DFT results

crystal  symmetry  case  method  remark  result  measured
Ba1 Ca2 O12 Sr3 Tc2  P-4, #81  -  HSE06 hybrid DFT  doubtful: the run may have ended in a false, metastable or unconverged electronic or spin state  calculated band gap 0.00 eV  -
Ag1 Au4 Ga2 La1  R-3m, #166  substitutional Pd impurity at the Ag site (Pd_Ag), substitution level 1/4  HSE06 hybrid DFT  -  electronic density of states near the Fermi level (within about 0.4 eV) 0.313 states/eV per atom  -
ordered Sn₀.₃Ge₀.₁Si₀.₆  R3m, #160  substitutional Al impurity at the Sn site (Al_Sn) (site 2 of 3), substitution level 1/12  r2SCAN meta-GGA  -  energy of substitution -0.13 eV  -
Ir3 Y2 Zr1  P6₃/mmc, #194  -  DFT-LDA  doubtful: it includes the strain energy of another functional's geometry  E_f -0.86 eV/atom  -
Mg1 Pb3 S2 Se2  R-3m, #166  -  PET-OMat-S (machine-learned potential)  -  V/N 26.0 A^3/atom  -
Ca2PtAu  Amm2  (010) surface, 3.9 Å film  DFT-LDA  -  E_vac − E_F 2.81 eV  -
six-layer hexagonal barium ruthenate  -  substitutional Au impurity at the Ru site (Au_Ru) (site 2 of 2), substitution level 1/6  r²SCAN+rVV10  -  electronic density of states near the Fermi level (within about 0.4 eV) 0.635 states/eV per atom  -
Ge2 Nb3  P4/mbm, #127  (100) surface, film 6.8 angstroms in thickness  r²SCAN+D3(BJ)  -  E_vac − E_F 4.28 eV  -
Fe1 Hf4  -  slab cut parallel to the (100) plane, around 12 Å in thickness  HSE06 hybrid DFT  doubtful  E_vac − E_F 3.59 eV  -
Lu4 Na4 S3 Se5  Cm, #8  -  PET-OMAD-S (machine-learned potential)  -  V/N 23.2 A^3/atom  -
Co1 Ni7  Fm-3m, #225  -  MS0  -  net spin moment 0.87 μB/atom  -
Ca3 Ni8 Y1  Cm, #8  neutral antisite Y on the Ca sublattice (Y_Ca) (next to 3 Ca, 12 Ni and 1 Y), 36 atoms/cell  DFT-LDA  -  electronic density of states near the Fermi level (within about 0.4 eV) 0.844 states/eV per atom  -
Nb1 S3 Te1 W1  Pmm2, #25  substitutional Al impurity at the W site (Al_W) (10-fold site), substitution level 1/4  optPBE-vdW  -  electronic density of states near the Fermi level (within about 0.4 eV) 0.453 states/eV per atom  -
Pd2 Yb1  Fd-3m, #227  -  r2SCAN meta-GGA  doubtful: two programs disagree under PBEsol  V/N 18.1 A^3/atom  -
As3 Cs2 K2 Mg4 Sb1  I4mm, #107  -  DFT (PBEsol)  doubtful  ε(0) 12.7  -
Ag1 Pt2 Ru3  Cm, #8  (010) surface, film 6.8 angstroms in thickness  r2SCAN meta-GGA  -  E_vac − E_F 4.62 eV  -
Ga6 In2 S1 Se7  -  isolated sheet  HSE06 hybrid DFT  -  electron affinity χ 3.70 eV  -
Cu2 Ni1 Sn4  C2/m, #12  (001) surface, film 5.1 angstroms in thickness  DFT-LDA  doubtful: it includes the strain energy of another functional's geometry  surface formation energy 0.99 J/m2  -
Ca8Y  I4/mmm  (001) surface, 10.9 Å film  DFT-LDA  doubtful: it includes the strain energy of another functional's geometry  surface formation energy 0.55 J/m2  -
BaIr2BAs  I4mm  (100) surface, 7.9 Å film  HSE06 hybrid DFT  -  E_vac − E_F 3.80 eV  -
Pb7S5SeTe  Imm2  -  BLYP  doubtful: it includes the strain energy of another functional's geometry  E_f -0.54 eV/atom  -
MgTe (magnesium telluride)  R-3m, #166  isolated sheet, 2-layer-thick film  DFT-LDA  -  calculated minimum direct band gap 2.687 eV  bulk MgTe (F-43m): band gap 3.5 eV (quoted in the Experimental column of Table 1)
C2 Mn1 Sc2  C2/m, #12  (001) surface, film 10.8 angstroms in thickness  SOGGA  doubtful: it includes the strain energy of another functional's geometry  surface formation energy 2.28 J/m2  -
Cu1 La1 O3  Ama2, #40  substitutional Zr impurity at the La site (Zr_La), substitution level 1/8  HSE06 hybrid DFT  -  calculated largest gap near E_F 1.081 eV; calculated ε(lowest unoccupied) − ε(highest occupied) 0.236 eV; net spin magnetisation per cell 1 μB; largest on-site spin moment 0.470 μB  -